DFT results

When PtS (P42/mmc) is measured, the band gap is 1.4 eV (powder, diffuse reflectance). tetragonal PtS in No. 84 was studied in GLLB-SC, where its calculated band-gap energy equals 0.85 eV.

tetragonal CoPt$_{6}$Sn in No. 123 (+1% biaxial strain in the (001) plane) was studied in PBEsol+DMFT, where its highest long-lived on-site d-electron moment in the paramagnetic (PM) phase equals 1.798 μB and its largest instantaneous d-electron local moment equals 1.972 μB.

Within PBEsol, orthorhombic CoNiAl$_{3}$ in No. 44 (-1% biaxial strain in the (100) plane) is found to have a calculated band-gap energy of 0.00 eV.

tetragonal LaIrCoSi$_{2}$ in No. 119 was studied in LDA, where its calculated band-gap energy equals 0.00 eV.

As measured, unstrained TeO2 (α (paratellurite), P41212) has a = 4.79 Å (single crystal) and a density of 6 g/cm³ (single crystal). Within HSE06, paratellurite (TeO$_{2}$) (+1% biaxial strain in the (001) plane) is found to have a unit-cell parameter a of 4.911 Å, a cell length c of 7.667 Å, a crystal density of 5.733 g/cm3, a mean NN distance of 1.868 Å, a shortest O nearest-neighbour distance of 1.868 Å and a longest center-to-vertex distance in the O coordination polyhedron of 2.120 Å.

Within rMS-RPBEl, PtPd2In in P4/mmm is found to have an enthalpy of formation of -0.42 eV per atom.

Within PBEsol, orthorhombic CsAuHgO$_{2}$ in No. 67 is found to have an average volume per atom of 21.7 Å³/atom.

Within PET-OMat-S (machine-learned potential), TiRu5Al4 in P4/mmm is found to have an average volume per atom of 13.8 Å³/atom.

trigonal PtNi$_{2}$ in No. 164 was studied in WC, where its calculated band-gap energy equals 0.00 eV.

Within r²SCAN, Hf2CN in P4/nmm is found to have a crystal density of 13.28 g/cm3 and a mean NN distance of 2.249 Å.

Within r²SCAN, YLuH2O2S2 in Pm (+2.4% biaxial strain in the (001) plane, other dimensions held) is found to have an electron effective mass of 1.51 m_e.

Al4N2PSb in Cm was studied in rev-vdW-DF2, where its density of states N(E) averaged over approximately E$_{F}$ ± 0.2 eV equals 0.219 states/eV per atom.

scheelite-type LuVO$_{4}$ (+3% uniaxial strain along [110], other dimensions held) was studied in r²SCAN, where its photon energy at which the absorption coefficient reaches 10 μm⁻¹ equals 3.389 eV, its 589 nm reflectivity equals 18.26 %, its refractive index at 589 nm equals 2.492, its extinction coefficient k at 589 nm equals 0.000, its refractive index at 193 nm equals 2.175 and its extinction coefficient k at 193 nm equals 1.365.

monoclinic AuBi$_{3}$O$_{6}$ in No. 10 was studied in PBEsol, where its calculated band-gap energy equals 0.99 eV.

Within PET-MAD-S 1.6 (machine-learned potential), tetragonal HgMoIr$_{2}$ in No. 123 is found to have a modulus of rigidity (Hill average) of 92.00 GPa, an E$_{Hill}$ of 242.2 GPa, an elastic modulus C$_{11}$ of 371.7 GPa, an elastic modulus C$_{12}$ of 131.5 GPa, an elastic modulus C$_{13}$ of 150.8 GPa and an elastic modulus C$_{33}$ of 369.5 GPa.

When PtBi (P63/mmc) is measured, the volume is 22.13 Å³/atom (diffraction). Within AM05, NiAs-type PtBi in No. 194 is found to have an average volume per atom of 22.6 Å³/atom.

As measured, AlP (F-43m) has a static permittivity of 9.8 (300 K). Within LDA, wurtzite AlP in P63mc is found to have a static dielectric constant ε$_{0}$ of 10.6.

Within r²SCAN, orthorhombic CdSn$_{3}$TeSe$_{3}$ in No. 38 is found to have a crystal density of 6.254 g/cm3, a mean NN distance of 2.909 Å, a unit-cell parameter a of 4.253 Å, a b of 12.18 Å, a cell length c of 8.540 Å and a mean bond length between the Cd site and its 6 nearest neighbours of 2.967 Å.

In experiments on unstrained ZnTe (F-43m), the electron mass is 0.13 m_e. Within PBEsol, wurtzite ZnTe in No. 186 (-2% uniaxial strain along [11-20]) is found to have an electron effective mass of 0.09 m_e.

Within PBEsol, rhombohedral Y$_{4}$Au$_{2}$ZnGa in No. 166 is found to have a bulk elastic modulus of 82 GPa.

orthorhombic Hf$_{4}$Fe$_{3}$Pt in No. 47 (no spin) was studied in PBEsol, where its average volume per atom equals 15.8 Å³/atom.

rhombohedral HfTiNi$_{2}$Si$_{2}$ in No. 160 (-1.5% biaxial strain in the (0001) plane, other dimensions held) was studied in r²SCAN, where its electron effective mass equals 0.77 m_e.

Within PET-OMat-S (machine-learned potential), CrCu5 in Cmmm (remark: without LO-TO splitting) is found to have a highest phonon wavenumber at q = 0 (without LO–TO splitting) of 255 cm^-1.

orthorhombic V$_{2}$TaNbO$_{8}$ in No. 35 (spins ferromagnetic) was studied in PBEsol, where its calculated band-gap energy equals 0.00 eV.